Calculated properties

SnSi3C2Ge2 (space group Cm)
functional: GFN1-xTB (tight binding)
compression modulus: 112 GPa

W2Re2Se7Te (space group P3m1, #156)
functional: PBE+D3(BJ)
E_f: -0.25 eV atom⁻¹

Li2TaSbO6 (space group R-3)
functional: PBE+U
conduction-band effective mass: 0.64 mₑ

RbLaNiO3 (space group Imm2, #44), at 2 GPa
functional: DFT-PBEsol
average volume per atom: 14.4 Å3/atom

MnFePd3Ni3 (space group P-4m2), +2% biaxial strain in the (001) plane
functional: DFT-r2SCAN
net magnetic moment μ: 1.28 μB/atom

Pb2BiTaO6 (space group Amm2)
functional: DFT-PBEsol
average volume per atom: 16.6 Å3/atom

LuBiAl2O6 (space group R3, #146), +2.4% biaxial strain in the (0001) plane
functional: DFT-PBE
conduction-band effective mass: 0.46 mₑ

monoclinic indium digermanate, +0.5% uniaxial strain along [001]
functional: DFT-PBEsol
remark: without LO-TO splitting
highest optical phonon frequency at Γ: 977 cm⁻¹

TiSiC2 (space group Cm, #8), +1.2% biaxial strain in the (001) plane
functional: DFT-r2SCAN
hole effective mass (harmonic mean over directions): 0.922 mₑ

CeMg (space group Pm-3m, #221), +0.8% uniaxial strain along [001]
functional: DFT-PBEsol
theoretical density: 5.142 g/cc
mean nearest-neighbour (NN) spacing: 3.255 Å
shortest Mg–neighbor distance in the first coordination shell: 3.255 Å
maximum first-shell Mg–neighbour separation r_max: 3.255 Å
average transverse strain: -0.346 %

Hf3Nb3Al2C4 (space group P-3m1, #164), +0.75% uniaxial strain along [0001]
functional: DFT-PBE
electronic DOS in a window of about ±0.4 eV centered on the Fermi energy: 0.316 states/eV per atom
total energy per atom referenced to zero strain: 0.562 meV per atom
uniaxial normal stress (compression negative): 2.025 GPa

HfSnTe3S (space group Pm, #6), +1.5% shear strain between [010] and [100]
functional: PBE+D3(BJ)
remark: doubtful
electronic DOS in a window of about ±0.2 eV centered on the Fermi energy: 0.267 states/eV per atom

Cu2SSe (space group R3m, #160)
functional: DFT-PBEsol
theoretical density: 5.423 g/cc
mean nearest-neighbour (NN) spacing: 2.241 Å
cell parameter a: 3.713 Å
c: 18.32 Å
mean distance between the copper site and the 4 closest atoms: 2.283 Å

MnFe2Ni5 (space group C222, #21), +3% biaxial strain in the (001) plane
functional: DFT-PBEsol
computed energy band gap: 0.00 eV

B2 MnZn (space group Pm-3m, #221), -0.8% biaxial strain in the (001) plane
functional: optB88-vdW
net magnetic moment μ: 0.00 μB/atom

SrAg4AsSb (space group R3m, #160), -1.6% uniaxial strain along [0001]
functional: PET-OMAD-S (machine-learned potential)
total energy per atom referenced to zero strain: 1.204 meV per atom
uniaxial normal stress (compression negative): -1.139 GPa

Ga2AlAs3 (space group P63mc, #186)
functional: PBE+D3(BJ)
average volume per atom: 23.0 Å3/atom

HfZrSe2Te2 (space group P2/m, #10), +2.4% uniaxial strain along [001]
functional: r2SCAN+D3(BJ)
electronic DOS in a window of about ±0.2 eV centered on the Fermi energy: 0.084 states/eV per atom
total energy per atom referenced to zero strain: 4.539 meV per atom
uniaxial normal stress (compression negative): 2.136 GPa

Bi2O3 (bismuth sesquioxide) (space group Fdd2, #43), -1% biaxial strain in the (010) plane
functional: PET-MAD-S 1.6 (machine-learned potential)
total energy per atom referenced to zero strain: 0.758 meV per atom
average of the two in-plane principal stresses (tension taken as positive): -0.681 GPa

HfCrN2 (space group P-3m1)
functional: DFT-PBE
net magnetic moment μ: 0.62 μB/atom

CdZn3O4 (space group Pm)
functional: PBE0@PBE
computed energy band gap: 2.71 eV
measured: CdZn3O4 (alloy, P63mc): band gap = 2.46 eV (film, near-band-edge luminescence)

HfZrGe2O8 (space group Cmm2, #35)
functional: MACE-MPA-0+D3(BJ) (machine-learned potential)
average volume per atom: 11.1 Å3/atom

WMoS4, 2D slab
functional: DFT (LDA)
electron affinity: 4.42 eV

AuBiSSe (space group R3m, #160), at 3 GPa
functional: revPBE
hole effective mass (harmonic mean over directions): 0.644 mₑ